| compound | space group | case | functional | remark | result | observed |
|---|---|---|---|---|---|---|
| monoclinic TiSb3P | Pm | - | r²SCAN | - | E_form -0.11 eV atom⁻¹ | - |
| triclinic Sc6GeAs2Te3 | P-1 | neutral arsenic on the tellurium site (AsTe) (site 2 of 2), 36-atom cell, chemical potentials of the pure elements | SCAN+rVV10 | doubtful: it includes the strain energy of another functional's geometry | E_form -0.14 eV | - |
| tetragonal LiHg2GaTe4 | I-42m | - | PBEsol+D3(BJ) | - | mean atomic volume 31.0 Å3/atom | - |
| orthorhombic Ti6CrMn2Ir3 | Cmmm | - | PET-OMat-S (machine-learned potential) | - | speed of sound (shear waves, polycrystal) 3.056 km/s; Debye temperature (elastic) 419.3 K | - |
| Nb5Pt4Cu | P4/mmm | neutral Pt vacancy (site 1 of 2), 40-atom cell | r²SCAN | - | density of states within about 0.4 eV of the Fermi energy 0.733 states/eV per atom | - |
| tetragonal MgLa5Sc2 | I4mm | indium at the magnesium position (InMg), 1/4 substitution | HSE06 | doubtful: the cells may differ in a second way, such as a distortion that only some of them made, so their differences needn't come from the stated change | density of states within about 0.4 eV of the Fermi energy 1.120 states/eV per atom | - |
| monoclinic Nb2SnO6 | C2/m | - | BLYP | - | mean atomic volume 15.4 Å3/atom | Nb2SnO6 (C2/c): volume = 12.87 Å³/atom (diffraction) |
| Pd2Ni | Immm | (010) surface, 9.2 Å film | r²SCAN | - | average nearest-neighbor distance 2.592 angstrom; distance between the top and bottom atomic planes of the slab 7.258 angstrom; minimum distance between any two atoms 2.561 angstrom | - |
| cubic TiO | - | - | MACE-MPA-0 (machine-learned potential) | - | Hill-averaged shear modulus G_H 70.86 GPa; isotropic Young's modulus in the Voigt–Reuss–Hill (VRH) scheme 191.8 GPa; stiffness matrix element C11 351.3 GPa; stiffness matrix element C12 150.9 GPa; stiffness matrix element C44 56.03 GPa; ν_H 0.353 | - |
| rhombohedral Nb6Cr7(10-11) slab | R-3m | 4.2 Å thick | HSE06 | - | density of states within about 0.2 eV of the Fermi energy 0.794 states/eV per atom | - |
| tetragonal BaCaGa(101) slab | P4/nmm | 4.3 Å thick | r²SCAN | - | calculated energy band gap 0.00 eV | - |
| La2CrIr3P4 | P-4m2 | neutral La vacancy, 30-atom cell | PBEsol+DMFT | not the ground state | largest lasting magnetic moment of any d shell in the paramagnetic regime 2.859 Bohr magnetons; largest instantaneous d-shell magnetic moment 3.295 Bohr magnetons | - |
| K2HgTe2 | C2/m | (010) surface, 7.0 Å film | HSE06 | - | average nearest-neighbor distance 2.982 angstrom; distance between the top and bottom atomic planes of the slab 3.777 angstrom; minimum distance between any two atoms 2.610 angstrom | - |
| Ni3Cu7 | C2/m | (010) surface, 3.5 Å film | PBEsol | - | work function 4.98 eV | - |
| cubic ZrTiMoCu | F-43m | neutral copper on the zirconium site (CuZr), 32-atom supercell | BEEF-vdW | - | density of states within about 0.4 eV of the Fermi energy 0.830 states/eV per atom | - |
| monoclinic LaScNiS3(010) slab | P21/m | 3.7 Å thick | PBEsol | - | IP 4.09 eV | - |